Ce9Ni26P12 (P-6m2): calculated and measured properties

Volume: calculated: DFT-r2SCAN 14.27 Å³/atom | lab: 15.21 Å³/atom (diffraction)